Simulation summary

compound & space group & case & lab value & method & remark & V/N [Å3/atom] \\
\hline
tetragonal Ag-Zn compound Ag$_2$Zn & I4/mmm, no. 139 & +1.2% isotropic strain within the (100) plane & - & optB88-vdW & - & 17.2 \\
tetragonal calcium gold germanide CaAu$_2$Ge$_2$ & I4/mmm, no. 139 & - & volume 20.08 Å³/atom (diffraction) & HISS & - & 20.3 \\
monoclinic LuH$_2$Se$_2$Cl & P2$_1$/m, no. 11 & - & - & DFT-LDA & doubtful: it relaxed to a cell whose proportions differ from the given one's by over 8% & 18.0 \\
monoclinic PbZn$_3$TeSe$_2$S & Pm, no. 6 & - & - & r2SCAN50 & - & 25.9 \\